According to DD-r2SCANH, the Ag_Si defect in SiN2 in Pa-3 (1 in every 16 substituted) (remark: doubtful: the run may have ended in a false, metastable or unconverged electronic or spin state) has a calculated largest energy gap near the Fermi level of 3.872 eV and a calculated E_gap (HOMO-LUMO) of 0.000 eV.
According to HSE06, the Ir_Si defect (site 1 of 2) in SiO2 in Ibam (1 in every 12 substituted) has a calculated largest energy gap near the Fermi level of 2.514 eV, a calculated E_gap (HOMO-LUMO) of 2.514 eV, a net spin magnetic moment per cell of 1 μ_B and a maximum atom-resolved spin moment of 0.479 μ_B. Experiment gives undoped SiO2 (amorphous) a band gap of 8.9 eV (approximate).
At the HSE06 level, Cd substituting for Cr in Rb2CrH5 in P4/mmm (1 in 4) (remark: not the ground state) shows a calculated largest energy gap near the Fermi level of 1.545 eV, a calculated E_gap (HOMO-LUMO) of 1.545 eV, a net spin magnetic moment per cell of 10 μ_B and a maximum atom-resolved spin moment of 2.432 μ_B.
According to GW (G0W0@HSE06), Ruddlesden–Popper Sr3Ti2O7 has a calculated largest energy gap near the Fermi level of 3.776 eV and a calculated E_gap (HOMO-LUMO) of 3.776 eV. As measured, Sr3Ti2O7 (I4/mmm) has a band gap of 3.2 eV (layered perovskite).
According to HSE06, the N_O defect (site 1 of 2) in CsK2YbP2O8 in P-3m1 (1 in every 16 substituted) (remark: 4f levels left out; 4f moments left out) has a calculated largest energy gap near the Fermi level of 3.437 eV, a calculated E_gap (HOMO-LUMO) of 1.910 eV, a net spin magnetic moment per cell of 1 μ_B and a maximum atom-resolved spin moment of 0.553 μ_B.
At the HSE06 level, the Ge_In defect in MgInGaO4 in Imma (1 in every 4 substituted) shows a calculated largest energy gap near the Fermi level of 3.136 eV and a calculated E_gap (HOMO-LUMO) of 0.000 eV.
According to r2SCAN+D3(BJ), Cs2PtP2 in Cmcm has a calculated largest energy gap near the Fermi level of 1.088 eV and a calculated E_gap (HOMO-LUMO) of 1.088 eV.
At the optB88-vdW level, the La_Hf defect in HfCl2Br2 in P2/c (1 in every 6 substituted) shows a calculated largest energy gap near the Fermi level of 2.570 eV and a calculated E_gap (HOMO-LUMO) of 0.309 eV.
At the PBEsol level, the Br_S defect (site 2 of 3) in AlPS3Se in P1 (1 in every 18 substituted) (remark: doubtful) shows a calculated largest energy gap near the Fermi level of 0.734 eV.
At the HSE06 level, the Ag_Nb defect in fergusonite YNbO4 (1 in every 4 substituted) shows a calculated largest energy gap near the Fermi level of 2.576 eV and a calculated E_gap (HOMO-LUMO) of 2.219 eV. When undoped YNbO4 (monoclinic fergusonite, C2/c) is measured, the band gap is 4.55 eV (powder, UV-vis diffuse reflectance).
At the PBE0 level, the Ti_Mn defect in MnPO4 in Pnma (with 25% titanium) (remark: not the ground state; doubtful) shows a calculated largest energy gap near the Fermi level of 1.395 eV.
According to r2SCAN, ScBi2S4Cl in C2/m has a calculated largest energy gap near the Fermi level of 2.143 eV and a calculated E_gap (HOMO-LUMO) of 2.143 eV.
At the DD-r2SCANH level, Ge substituting for Mo (site 2 of 2) in β′-MoO3 in P21/c (1 in 8) shows a calculated largest energy gap near the Fermi level of 2.997 eV, a calculated E_gap (HOMO-LUMO) of 2.997 eV, a net spin magnetic moment per cell of 2 μ_B and a maximum atom-resolved spin moment of 0.828 μ_B. Experiment gives undoped MoO3 (orthorhombic layer structure, Pbnm, Pnma) a band gap of 3.05 eV (298 K).
According to PBEsol, an ultrathin sheet of Sb2S3 has a calculated largest energy gap near the Fermi level of 0.967 eV and a calculated E_gap (HOMO-LUMO) of 0.967 eV.
At the M11 level, the Va_Na× defect (site 2 of 2) in Na3BrI2 in Immm (cell size N_atoms = 30) shows a calculated largest energy gap near the Fermi level of 5.824 eV and a maximum atom-resolved spin moment of 0.202 μ_B.
At the PBE0-1/3 level, the Va_Se× defect in ordered Cd0.25Hg0.75Se0.75Te0.25 in R3m (cell size N_atoms = 32) shows a calculated largest energy gap near the Fermi level of 2.243 eV and a calculated E_gap (HOMO-LUMO) of 2.243 eV.
At the PBEsol level, the P_As defect in Sr5As3H in P63/mcm (1 in every 12 substituted) shows a calculated largest energy gap near the Fermi level of 0.567 eV and a calculated E_gap (HOMO-LUMO) of 0.567 eV.
According to r2SCAN, the Ga_Si defect in BaSiSe3 in C2/m (1 in every 8 substituted) has a calculated largest energy gap near the Fermi level of 2.492 eV and a calculated E_gap (HOMO-LUMO) of 0.000 eV.
According to DD-r2SCANH+SOC, Lu substituting for Y in Y2Sc3In3N8 in C2/m (1 in 4) has a calculated largest energy gap near the Fermi level of 2.580 eV and a calculated E_gap (HOMO-LUMO) of 2.580 eV.
According to HSE06, BaH4O2Br2 in C2/c has a calculated largest energy gap near the Fermi level of 5.672 eV and a calculated E_gap (HOMO-LUMO) of 5.672 eV.
At the HSE06 level, CaYO2Cl in C2/m shows a calculated largest energy gap near the Fermi level of 5.549 eV and a calculated E_gap (HOMO-LUMO) of 5.549 eV.
At the HSE06 level, Pb substituting for Tl (site 1 of 2) in NaTl2BiI6 in R3 (25% Pb) shows a calculated largest energy gap near the Fermi level of 1.596 eV, a calculated E_gap (HOMO-LUMO) of 1.068 eV, a net spin magnetic moment per cell of 1 μ_B and a maximum atom-resolved spin moment of 0.405 μ_B.
According to HSE06, the Va_Cs× defect in Cs2LuAgBr6 in Fm-3m (cell size N_atoms = 30) has a calculated largest energy gap near the Fermi level of 4.014 eV, a calculated E_gap (HOMO-LUMO) of 0.000 eV, a net spin magnetic moment per cell of 1 μ_B and a maximum atom-resolved spin moment of 0.080 μ_B.
At the r2SCAN+D4 level, the Se_Te defect (site 1 of 2) in ordered Cd0.25Zn0.75S0.5Te0.5 in P3m1 (1 in every 8 substituted) shows a calculated largest energy gap near the Fermi level of 0.888 eV and a calculated E_gap (HOMO-LUMO) of 0.888 eV.